cesium gold selenide CsAuSe (Cmcm), +2.4% uniaxial deformation along [100]; PW91; theoretical smallest direct gap: 1.853 eV
RbBi₂ intermetallic (Fd3̄m), constrained to the CsBi₂ lattice; DFT (PBEsol) (remark: doubtful: the k-mesh, or the interpolation on it, may be too coarse); density of states within about 0.2 eV of the Fermi level: 0.656 states/eV per atom
BiCuBr₂I₂ (P2/m); vdW-DF-C09 (remark: doubtful); hole mass (harmonic mean over directions): 1.006 m_e
ZrGeSi₂O₈ (C2/m), (001) biaxial strain, ε = +2.4%; GLLB-SC; mean electron mass: 0.47 electron masses
Ta3Hf2C5 (I4/mmm); DFT (PBEsol); energy of formation: -0.8 eV per atom
SnGeSi₁₄ (Amm2); DFT (PBE); lattice constant a: 7.864 Å; lattice constant b: 7.857 Å; lattice constant c: 11.09 Å; density: 2.833 g/cm³; mean distance to the nearest neighbour: 2.379 Å
Mn5Si3 (P63/mcm), -3% biaxial strain in the (0001) plane; r2SCAN meta-GGA; volume: 11 Å³ per atom [experiment: unstrained Mn5Si3 (P63/mcm): volume = 12.44 Å³/atom (diffraction)]
NbW₂CN₂ (Pm); r2SCAN meta-GGA; lattice constant a: 5.112 Å; lattice constant b: 2.873 Å; lattice constant c: 5.238 Å; density: 12.37 g/cm³; mean distance to the nearest neighbour: 2.047 Å
HfV intermetallic (P6̄m2), constrained to the TiV lattice; DFT (PBEsol); mean distance to the nearest neighbour: 2.754 Å; mean distance from the Hf site to its 12 nearest neighbours: 2.765 Å
tungsten molybdenum oxide WMoO₆ (Pmma), (100) biaxial strain, ε = +1%; PET-OMat-S (machine-learned potential); volume: 15 Å³ per atom
In₂B₂AsSb₃ (Imm2), under 0.5 GPa; r2SCAN+SOC; density of states within about 0.2 eV of the Fermi level: 0.407 states/eV per atom
Nb₄CN₃ (Amm2), ordered Amm2 structure; BLYP; density of states within about 0.4 eV of the Fermi level: 0.340 states/eV per atom
hafnium vanadium aluminum carbide HfVAlC (P6̄m2), P3m1 ordering, 0% unlike pairs; MACE-MPA-0 (machine-learned potential); bulk modulus: 159 GPa
BN (Fmm2), (010) biaxial strain, ε = +3%; HSE03; theoretical band gap: 4.2 eV [experiment: unstrained BN (hexagonal, P63/mmc): band gap = 5.97 eV (single crystal)]
Nb₂Cu intermetallic (P4/mmm), constrained to the Ga₂Cu lattice; DFT (PBE); density of states within about 0.2 eV of the Fermi level: 0.741 states/eV per atom; mean Fermi velocity: 4.265 10⁵ m/s
YNbO4 (P21/c), +2.4% biaxial strain in the (001) plane; r2SCAN meta-GGA; volume: 13 Å³ per atom [experiment: unstrained YNbO4 (C2/c): volume = 12.22 Å³/atom (diffraction)]
NaNbO3 (Amm2); MACE-MPA-0+D3(BJ) (machine-learned potential); energy of formation: -2.6 eV per atom [experiment: NaNbO3 (orthorhombic perovskite, Pbcm): formation enthalpy = -1299 kJ/mol, or -2.692 eV/atom (powder, 298 K, oxide melt solution calorimetry with thermochemical cycle)]
FeSe (P63mc); rev-vdW-DF2; density: 6.923 g/cm³; mean distance to the nearest neighbour: 2.290 Å; lattice constant a: 3.142 Å; lattice constant c: 7.564 Å; shortest distance from Fe to another atom: 2.290 Å [experiment: FeSe (P4/nmm): density = 6.7 g/cm³ (300 K)]
monoclinic Gd₂O₃, (001) biaxial strain, ε = -1.2%; r2SCAN meta-GGA; theoretical band gap: 3.9 eV [experiment: Gd2O3 (C2/m): optical gap = 5.1 eV (roughly, at an unstated temperature, by electron energy-loss spectroscopy, on a thinned polycrystal)]
CdZn3S4 (Amm2); DFT (PBEsol); density: 4.185 g/cm³; mean distance to the nearest neighbour: 2.336 Å; lattice constant a: 3.878 Å; lattice constant b: 9.303 Å; lattice constant c: 9.609 Å; mean distance from the S site to its 4 nearest neighbours: 2.381 Å
low quartz (SiO₂), (0001) biaxial strain, ε = +1%; DFT-LDA; volume: 12 Å³ per atom [experiment: unstrained SiO2 (P3221): volume = 12.56 Å³/atom (diffraction)]
Sn3GeTe8 (P2/m); PBE+D3(BJ); density: 6.800 g/cm³; mean distance to the nearest neighbour: 2.983 Å; lattice constant a: 9.138 Å; lattice constant b: 4.268 Å; lattice constant c: 9.438 Å; β of the conventional cell: 105.9 °
rubidium iodide RbI (P6₃/mmc), at 1 GPa, starting from the P63/mmc structure; MACE-MPA-0+D3(BJ) (machine-learned potential); elastic constant C44: 12.46 GPa
MnCo₂NiAl₄ intermetallic (Pmmm), ordered P4/mmm structure; DFT (PBEsol); density of states within about 0.4 eV of the Fermi level: 0.557 states/eV per atom; spin polarisation near the Fermi level: -24.22 %; largest spin moment on one atom: 1.362 μB; energy relative to the Pmmm order: 9.955 meV/atom
indium gallium sulfide InGaS₂ (R3m); r2SCAN+rVV10; volume: 24 Å³ per atom
gold cadmium antimonide AuCdSb (F4̄3m), +2.4% uniaxial deformation along [001]; revPBE+D3(BJ); density of states within about 0.2 eV of the Fermi level: 0.305 states/eV per atom; mean Fermi velocity: 8.900 10⁵ m/s
Mg₅S₄Se (R3m); DFT (PBEsol); hole mass (harmonic mean over directions): 0.701 m_e
GeHf₂O₆ (C222); MACE-MPA-0 (machine-learned potential); volume: 22 Å³ per atom
wurtzite GaSb (P63mc); DFT (PBE); elastic constant C44: 23.17 GPa; Poisson's ratio (Hill average): 0.242; Vickers hardness (empirical estimate): 4.222 GPa; longitudinal speed of sound in a polycrystal: 3.938 km/s; transverse speed of sound in a polycrystal: 2.297 km/s; elastic Debye temperature: 244.1 K [experiment: GaSb (F-43m): Poisson's ratio = 0.248 (isotropic average of measured elastic constants), microindentation hardness = 4.48 GPa, longitudinal speed of sound = 4.3 km/s, transverse speed of sound = 2.52 km/s, Debye temperature = 266 K]
lithium bismuth oxide LiBiO₂ (P6̄m2); DFT-LDA; volume: 16 Å³ per atom [experiment: LiBiO2 (Ibam): volume = 14.51 Å³/atom (diffraction)]
wurtzite InP; WC; mean electron mass: 0.03 electron masses [experiment: InP (P63mc): electron mass = 0.078 m_e (nanostructure, along c, magneto-photoluminescence up to 29 T)]
titanium hafnium tantalum oxide TiHf₂TaO₈ (P2); DFT (PBE) (remark: doubtful: the average over energy may be far from the value at the Fermi level itself, and can even change the other way); density of states within about 0.4 eV of the Fermi level: 0.304 states/eV per atom; spin polarisation near the Fermi level: 75.95 %